Simulation summary

According to LDA (VWN), wurtzite CGe (space group P63mc, no. 186) (initially wurtzite) has a calculated E_g of 2.28 eV.
According to DFT (PBE), cubic LaAlO3 (space group Pm-3m) has a mean atomic volume of 11.1 Å³/atom. Experiment gives it a volume of 11.11 Å³/atom (diffraction).
According to DFT-LDA, C3MoSi2 (space group Imm2, no. 44) (uniaxial strain ∥ [100]: -2.25%, transverse dimensions constant) has a calculated E_g of 0.00 eV.
According to SCAN, MgZrO3 (space group P4mm) has a mean atomic volume of 14.0 Å³/atom.
At the DFT (PBE) level, CdHo3NiS7 (space group P63, no. 173) shows a lattice parameter a of 9.692 Å and a cell parameter along the c axis of 6.127 Å.
According to HSE06 hybrid DFT, AlCl6Cs2Na (space group Fm-3m, no. 225) has a calculated E_g of 5.60 eV.
According to DFT (PBEsol), a two-dimensional structure of MoReTe4 has a WF of 4.45 eV.
At the rigid-ion Morse (force field) level, ordered Sn0.5Ge0.25Si0.25O2 (space group P2/m, no. 10) ((001) plane strained biaxially by +0.75%) shows an elastic strain energy of 1.447 meV per atom and an average in-plane stress (tensile positive) of 2.950 GPa.